formula	space group	system	method	result	experimental value
LaAuO2	R-3m	-	DFT-r2SCAN	calculated density 7.88 g/cc; ΔE vs. competing phases 62 meV atom⁻¹; cohesion energy 5.63 eV atom⁻¹	-
ZrRuTe	F-43m	-	DFT-r2SCAN	volume 21 Å^3/atom	-
Zn4Fe4Rh3VO16	No. 12	-	r²SCAN+U	magnetization M 0.1 μB per atom	-
RuSi4P4	No. 1	-	r²SCAN+rVV10	ΔE_f -0.4 eV atom⁻¹	-
BaPb2Cl6	No. 162	-	r²SCAN+rVV10	volume 34 Å^3/atom	-
rock-salt SnTe	Fm-3m	-	r²SCAN+rVV10	lowest antisite pair formation energy 1.56 eV	-
PtAu3Ga8 (110) surface	No. 221	-	the study of adsorption in HSE06 (starting from r²SCAN's structures)	energy of adsorption of CO from the Heyd–Scuseria–Ernzerhof (HSE06) functional -0.93 eV	-
AgGe3Te4	Pm	neutral Ge vacancy	r²SCAN+rVV10	total magnetic moment change ΔM upon vacancy formation 0.00 μ_B	-
tetragonal Heusler Rh2FeSn	-	-	DFT-r2SCAN	site magnetic moment (max.) 3.38 μ_B; spontaneous magnetization 0.81 T; absolute value of the spin polarization at E_F 8 %	saturation moment per atom = 0.925 μB
InGa7Sb8	No. 216	manganese incorporated on the gallium sublattice	r²SCAN+rVV10, against HSE06's band edges	acceptor energy level E_A measured from the top of the valence band 0.12 eV; ionisation energy of the defect's deepest level with respect to the closer band edge 0.12 eV	-
hcp cobalt (10-10) surface	-	-	DFT-r2SCAN	E_surf 2.4 J/m²	Co (β (HCP), P63/mmc): mean surface energy = 2.1 J/m²
M-yttrium tantalate (010) surface	No. 15	-	band alignment (HSE06, as a correction to r²SCAN)	HSE06 conduction band offset relative to cubic SiC 1.44 eV; hole barrier height Φ_h from cubic-phase SiC (HSE06) 2.04 eV; HSE06 limiting barrier height for carriers from cubic SiC at the most stable facet 1.44 eV	-